Calculated properties

Q: What does DFT-HSE06 give for Ti6C3S2 (C2/m) (biaxially strained by -1% in the (100) plane)?
A: The volume is 13 Å³ per atom.

Q: What does HSE06+D3 give for Ga3Se2S (P3m1) (biaxially strained by -0.75% in the (0001) plane)?
A: The volume is 24 Å³ per atom.

Q: What does DFT-r2SCAN give for wurtzite ZnS (P63mc)?
A: The volume is 20 Å³ per atom.
Experimentally, ZnS (P63mc) has a volume of 19.81 Å³/atom (diffraction).

Q: What does SevenNet-l3i5 (machine-learned potential) give for Co3PdPt2 (P3m1)?
A: The volume is 14 Å³ per atom.

Task: estimate the DFT-HSE06 result for Sn2CaS3 (I4/mmm).
Answer: volume 24 Å³ per atom

Q: What does DFT-HSE06 give for GaAgSTe (Ima2) (under 4.5 GPa pressure) (remark: doubtful: two programs disagree under PBEsol)?
A: The volume is 22 Å³ per atom.

Task: estimate the PET-MAD-S 1.6 (machine-learned potential) result for Zr3TiC2Ga2 (P3m1).
Answer: volume 16 Å³ per atom

Task: estimate the SevenNet-0 (machine-learned potential) result for PdNi11V2Ca2 (I4/mmm).
Answer: volume 13 Å³ per atom

Q: What does DFT-PBEsol give for Cd3BN3 (P4/mmm)?
A: The volume is 13 Å³ per atom.

Q: What does MS-PBEl give for Bi2Al3AgSe2 (P-4m2) (under 1 GPa pressure)?
A: The volume is 28 Å³ per atom.

Q: What does PET-OMAD-S (machine-learned potential) give for BiLi3Se4 (Cmmm)?
A: The volume is 20 Å³ per atom.

Q: What does DFT-r2SCAN give for MoW3Nb (Fmm2) (+3% [010] uniaxial strain)?
A: The volume is 16 Å³ per atom.

Task: estimate the MACE-MPA-0 (machine-learned potential) result for Au4Cr (C2/m).
Answer: volume 18 Å³ per atom

Q: What does DFT-HSE06 give for SnPt2Ca5 (I4/mcm)?
A: The volume is 28 Å³ per atom.

Task: estimate the mBEEF result for RbNbO3 (R3m).
Answer: volume 14 Å³ per atom
Measurements on RbNbO3 (P-1) find a volume of 17.24 Å³/atom (diffraction).

Task: estimate the PBEsol+D3(BJ) result for MgZn5S4Te2 (R3).
Answer: volume 22 Å³ per atom

Q: What does PET-OMAD-S (machine-learned potential) give for Pb2C (Fm-3m)?
A: The volume is 23 Å³ per atom.

Q: What does rigid-ion Morse (force field) give for CaIrO3-type iron sesquioxide (biaxially strained by -0.8% in the (001) plane)?
A: The volume is 9 Å³ per atom.
Measurements on unstrained Fe2O3 (R-3c) find a volume of 10.06 Å³/atom (diffraction).

Q: What does PET-MAD-S 1.6+D3(BJ) (machine-learned potential) give for Br3F (Cmc21)?
A: The volume is 27 Å³ per atom.

Q: What does DFT (LDA) give for CdPd (Pm-3m)?
A: The volume is 16 Å³ per atom.
Experiment gives CdPd (P4/mmm) a volume of 16.64 Å³/atom (diffraction).

Task: estimate the HSE06+D3 result for C10H3Br2Cl2IN2 (P1) (under 1 GPa pressure).
Answer: volume 16 Å³ per atom
When C10H3Br2Cl2IN2 (P1) at ambient pressure is measured, the volume is 16.71 Å³/atom (110 K, diffraction).

Task: estimate the DFT-PBEsol result for Ti4C3Pb (R-3m).
Answer: volume 13 Å³ per atom

Q: What does DFT-PBEsol give for OsNaCsO4 (I-4)?
A: The volume is 23 Å³ per atom.

Q: What does SevenNet-l3i5 (machine-learned potential) give for PtSnO4 (Cmmm) (biaxially strained by +1.5% in the (100) plane)?
A: The volume is 12 Å³ per atom.

Q: What does SevenNet-l3i5 (machine-learned potential) give for AlZn5Ag2 (Pbam) (biaxially strained by +3% in the (010) plane)?
A: The volume is 16 Å³ per atom.

Task: estimate the DFT-r2SCAN result for Au2VNb3 (Pm).
Answer: volume 17 Å³ per atom

Q: What does rev-vdW-DF2 give for WS3 (Pbcn)?
A: The volume is 24 Å³ per atom.

Task: estimate the SevenNet-l3i5 (machine-learned potential) result for Ga5N3P2 (R3m) (biaxially strained by +1.5% in the (0001) plane).
Answer: volume 15 Å³ per atom

Task: estimate the rigid-ion Morse (force field) result for NiMg3O4 (Cmmm).
Answer: volume 9 Å³ per atom

Task: estimate the DFT-r2SCAN result for PbAu (P21/m).
Answer: volume 24 Å³ per atom

Q: What does DFT-PBEsol give for Ga2InSc2N5 (R3m)?
A: The volume is 11 Å³ per atom.

Q: What does r²SCAN+D3(BJ) give for yellow mercury(II) iodide (Cmc21)?
A: The volume is 40 Å³ per atom.
Experiment gives HgI2 (Cmc21) a volume of 40.75 Å³/atom (diffraction).